Computed values

Experimentally, HgTe (F-43m) has a longitudinal speed of sound of 2.76 km/s (298 K) and a Debye temperature of 138 K. We ran SevenNet-0+D3(BJ) (machine-learned potential) on HgTe in F-43m and found that its longitudinal sound velocity v_l (polycrystalline) is 2.494 km s⁻¹, its transverse acoustic velocity v_T in polycrystalline form is 0.917 km s⁻¹ and its Debye characteristic temperature from elastic data is 94.51 K.
When GaN (wurtzite, P63mc) is measured, the band gap is 3.5 eV (300 K). We ran revPBE on GaN in P63/mmc and found that its theoretical min. direct gap is 1.346 eV.
In the lab, NaO (hexagonal, P-62m) shows a density of 2.6 g/cm³. We ran r2SCAN on NaO in #194 and found that its mass per unit volume is 2.054 g/cm^3, its mean NN distance is 2.298 Å, its lattice parameter a is 3.980 Å, its c lattice constant is 4.597 Å and its min. NN distance for Na is 2.298 Å.
When an atomically thin sheet of CdAs2SnS6 (lattice fixed to that of CdP2SnS6) is calculated with HSE06, the electron affinity χ is 4.15 eV.
We ran revPBE on Ba3TaTi2O9 in #123 (uniaxial [100] strain of -4.5%, laterally clamped) (remark: doubtful) and found that its density of states within about 0.4 eV of the Fermi energy is 0.186 states/eV per atom.
When CdMg4O5 in I-4m2 (-1.6% biaxial strain in the (001) plane) is calculated with B3LYP, the theoretical min. direct gap is 3.746 eV.
As measured, unstrained GaP0.5As0.5 (alloy, F-43m) has a band gap of 2.0 eV (300 K). We ran LDA on ordered GaP0.5As0.5 in #31 (biaxial ε_∥ = +2%, (001) plane) and found that its theoretical bandgap is 0.77 eV.
We ran PBE on orthorhombic LaTaO4 (biaxial ε_∥ = +1.5%, (001) plane) and found that its elastic strain energy is 3.987 meV per atom and its mean biaxial stress (tension positive) is 3.231 GPa.
We ran PBE on InGa3Al2N6 in Cm (+1% biaxial strain in the (001) plane) and found that its lattice parameter a is 12.09 Å, its cell length b is 3.272 Å, its c lattice constant is 7.663 Å, its mass per unit volume is 5.245 g/cm^3, its mean NN distance is 1.952 Å and its shortest bond length from In to its first coordination sphere is 2.110 Å.
When CrGaS2Cl2 in Pmm2 (on the lattice of CrGaS2Br2) is calculated with rev-vdW-DF2, the highest spin moment of any atom is 2.861 μ_B.
In experiments on PbZrO3 (Pbam), the volume is 14.27 Å³/atom (100 K, diffraction). We ran LDA on PbZrO3 in P4mm and found that its volume is 14.0 Å³ per atom.
Measurements on CuInSe2 (I-42d) find a volume of 24.29 Å³/atom (diffraction). We ran WC on alpha-CuInSe2 and found that its volume is 24.8 Å³ per atom.
We ran GFN1-xTB (tight binding) on Ti3V2CN4 in #166 (ε_[11-20] = -2.4%, uniaxial) and found that its elastic strain energy is 4.400 meV per atom and its σ (uniaxial, tension positive) is -7.573 GPa.
We ran PET-OMat-S (machine-learned potential) on SrEu3O4 in #221 and found that its isotropic shear modulus μ (Hill approximation) is 64.05 GPa, its VRH Young's modulus is 157.3 GPa, its elastic stiffness constant C11 is 190.2 GPa, its elastic stiffness constant C12 is 49.70 GPa, its elastic stiffness constant C44 is 60.23 GPa and its polycrystalline Poisson's ratio ν (Hill average) is 0.228.
When LuNbO2Se2 in #115 is calculated with MACE-MPA-0 (machine-learned potential) (remark: without LO-TO splitting), the highest phonon wavenumber at q = 0 (without LO–TO splitting) is 452 cm^-1.
We ran PBE on Ga2S3 in #167 (lattice fixed to that of In2S3) and found that its density of states at the Fermi energy is 0.020 states/eV per atom.
We ran AM05 on Sc2InAlN4 in #47 and found that its directional harmonic mean hole mass ⟨1/m_h*⟩⁻¹ is 0.335 m₀.
We ran PBE on cubic SrSnO3 in Pm-3m (+1% uniaxial strain along [111]) (remark: doubtful) and found that its directional harmonic mean hole mass ⟨1/m_h*⟩⁻¹ is 1.032 m₀.
Measurements on unstrained SnS (Pnma) find a shear modulus of 23.11 GPa (polycrystal, 97% dense, ultrasonic speeds), a Young's modulus of 39.6 GPa (ultrasonic pulse echo) and a Poisson's ratio of 0.251 (polycrystal, 97% dense, ultrasonic longitudinal and transverse speeds). We ran MACE-MPA-0 (machine-learned potential) on SnS in #225 (lattice fixed to that of SnSe) and found that its isotropic shear modulus μ (Hill approximation) is 21.12 GPa, its VRH Young's modulus is 53.02 GPa, its elastic stiffness constant C11 is 78.51 GPa, its elastic stiffness constant C12 is 14.84 GPa, its elastic stiffness constant C44 is 15.96 GPa and its polycrystalline Poisson's ratio ν (Hill average) is 0.255.
When ordered Sc0.75Al0.25N in #166 (biaxially strained by +1.5% in the (10-10) plane, cell otherwise fixed) is calculated with PBEsol, the elastic strain energy is 7.364 meV per atom and the mean biaxial stress (tension positive) is 7.681 GPa.
We ran PBEsol on Ni3Pd in #221 (lattice fixed to that of PdPt3) and found that its bulk modulus is 40 GPa.
When RuNiGeSi in #6 (biaxial ε_∥ = -3%, (001) plane) is calculated with r2SCAN, the density of states within about 0.2 eV of the Fermi energy is 0.282 states/eV per atom.
We ran PBEsol on PbSrPt2O6 in #187 and found that its E_f is -1.12 eV atom⁻¹.
Experimentally, unstrained Si3N4 (P63/m) has a volume of 10.39 Å³/atom (150 K, diffraction). We ran LDA on beta-Si3N4 (ε_[0001] = +1%, uniaxial) and found that its volume is 10.4 Å³ per atom.
We ran PBE+D3(BJ) on GeC3 in #187 (remark: doubtful) and found that its mean NN distance is 1.707 Å and its mean Ge-site bond distance (CN = 3) is 1.707 Å.
In the lab, Ni (Fm-3m) shows an ordered moment of 0.6 μB (fcc, for Ni, 0 K, neutron diffraction), a shear modulus of 80 GPa and a Young's modulus of 210 GPa (fcc). We ran PBE on Ni and found that its density of states within about 0.2 eV of the Fermi energy is 1.594 states/eV per atom, its ⟨v_F⟩ is 2.928 10⁵ m/s, its electron spin polarization in an energy window around E_F is -78.59 %, its highest spin moment of any atom is 0.650 μ_B, its isotropic shear modulus μ (Hill approximation) is 95.75 GPa and its VRH Young's modulus is 247.5 GPa.
We ran MACE-MPA-0 (machine-learned potential) on Na2Hg2CTe in #187 and found that its E_f is 0.54 eV atom⁻¹.
When HfMoS4 in #115 is calculated with PBE, the E_f is -0.87 eV atom⁻¹.
We ran HSE06 on Mg2AsCl in #160 and found that its theoretical min. direct gap is 0.655 eV.
We ran PBEsol on TiCo4Al8 in #139 and found that its E_f is -0.47 eV atom⁻¹.
When Pb5In3 in #156 is calculated with PBEsol, the density of states within about 0.2 eV of the Fermi energy is 0.557 states/eV per atom.
We ran PBEsol on AgCrO2 in #12 (lattice fixed to that of NaCrO2) and found that its mean NN distance is 2.066 Å and its mean Ag-site bond distance (CN = 6) is 2.401 Å.